Formula; Symmetry; System; Theory; Remark; Result; measured
MgPd₄As₂; P1; -; r²SCAN; -; "lattice constant a 5.180 Å; lattice constant b 7.147 Å; lattice constant c 7.290 Å"; -
Cs₂Li₂ThSe₄; C2/m; -; DD-r2SCANH; -; "calculated widest gap near the Fermi level 3.547 eV; calculated gap between filled and empty levels 3.547 eV"; -
rhombohedral LaNiO₃; -; -; r²SCAN; -; "lattice constant a 5.461 Å; lattice constant c 13.08 Å"; a = 5.452, c = 13.157 Å (rhombohedral perovskite)
Ni₂In₃; P3̄m1; (112̄0) surface plane, 6.5 Å film; r2SCAN+rVV10; -; density of states within about 0.2 eV of the Fermi level 0.511 states/eV per atom; -
C40 vanadium digermanide; -; -; PBEsol; -; volume 14 Å³/atom; -
BaAg₂CuF₈; I4̄; Cuᵢ⁰, 24-atom cell; HSE12s; -; "net spin moment of the cell 1 μB; largest spin moment on one atom 0.876 μB"; -
InGa₃N₂As₂; P3m1; (112̄0) surface plane, 3.6 Å film; HSE06; -; ionization energy 5.9 eV; -
MnCo₅Ni₄; Pmmm; -; SevenNet-0 (machine-learned potential); -; "shear modulus (Hill average) 56.86 GPa; Young's modulus (Hill average) 147.6 GPa; highest zone-centre vibration of the computed cell 272.5 cm⁻¹; Poisson's ratio (Hill average) 0.298; longitudinal speed of sound in a polycrystal 4.679 km/s; transverse speed of sound in a polycrystal 2.509 km/s"; -
ScZnRhO₄; Imma; Pb_Rh, 1 in 4; HSE06; doubtful: it includes the strain energy of another functional's geometry; substitution energy 2.0 eV; -
In3Al3As4Sb2; Cm; neutral As vacancy (site 2 of 4), 36-atom cell; HSE06; -; calculated gap between filled and empty levels 0.000 eV; -
UAsS; P4/nmm; (100) surface, 5.7 Å film; r²SCAN; -; calculated band gap 0.0 eV; bulk UAsS (P4/nmm): band gap = 0 eV (a metal, no gap)
WPt₅; Cmmm; -; r2SCAN+SOC; -; density of states within about 0.2 eV of the Fermi level 0.810 states/eV per atom; -